Mg2O3V (space group I4/mmm), temperature: 300 | Boltzmann equation in r²SCAN (remark: without scattering by spins) | mean lattice thermal conductivity at 300 K by the Boltzmann equation in r2SCAN: 33.49 W/(m K) | lattice thermal conductivity in r2SCAN at 300 K in the worst direction: 22.78 W/(m K) | ratio of the best direction's lattice thermal conductivity to the worst's at 300 K by the Boltzmann equation in r2SCAN: 1.71
ordered Ga0.875Al0.125As (space group F-43m) | r²SCAN's bands fitted to HSE06's (with spin-orbit coupling) | band gap of the bands used, in HSE06 with spin-orbit coupling: 1.36 eV
beta-chromic arsenate | r²SCAN+U (remark: the magnetic order is undecided) | largest atomic moment: 2.41 μB | magnetisation: 0.52 T | lead of parallel spins over the best other order: 0.0 meV per magnetic atom
AuPd2Zr2 (space group Cmcm) | DFT (r2SCAN) | width of the hyperbolic range of photon energy: 0.00 eV | chroma C*: 4 | lightness L*: 71 | redness a*: 3 | yellowness b*: 2 | least plasma energy over polarisations: 3.31 eV
chalcopyrite CuAlSe2 (space group I-42d), temperature: 300, carriers: holes, doping: 19 | AMSET in r²SCAN with spin-orbit coupling | mobility of holes at 300 K by AMSET: 60 cm²/(V s) | Seebeck coefficient with 10¹⁹ holes per cm³ at 300 K by AMSET: 304 μV/K
cadmium metagermanate(010) surface (space group C2/c) | DFT (r2SCAN) | ionization potential: 7.1 eV
HfSiV (space group P4/nmm) | DFT (r2SCAN) | shear modulus: 80 GPa | Young's modulus: 207 GPa
BeCd4Se5(210) surface (space group I-4) | r²SCAN+rVV10 | ionization potential: 6.0 eV
AlSbTeZn (space group R3m) | PBEsol, with HSE06's band energies | size of the Seebeck coefficient with 10¹⁸ electrons per cm³, by that model: 240 μV/K | electrons' density-of-states mass on HSE06's bands: 0.17 mₑ
HO8Se2TlU (space group P21/c) | AMSET without the carriers' screening of phonons (r²SCAN's bands fitted to HSE06's, with spin-orbit coupling) | share of polar phonons in the pure crystal's scattering of electrons at 900 K: 87 % | ratio of the best axis's peak power factor with electrons at 900 K by AMSET to the worst axis's at that doping: 9.6 | peak power factor with electrons at 900 K by AMSET along the best axis: 0.0 μW/(cm K²) | conductivity with 10¹⁹ electrons per cm³ at 900 K by AMSET: 0.00 S/cm | mobility with 10¹⁹ electrons per cm³ at 900 K by AMSET: 0.0 cm²/(V s)
BaNiO2 (space group Cmcm) | r²SCAN+U | volume: 16 Å³/atom [lab value: volume 15.66 Å³/atom (diffraction)]
SmZn2 (space group Imma) | r²SCAN with the coupling to phonons | Sommerfeld coefficient γ in r2SCAN: 9.34 mJ/(mol K²)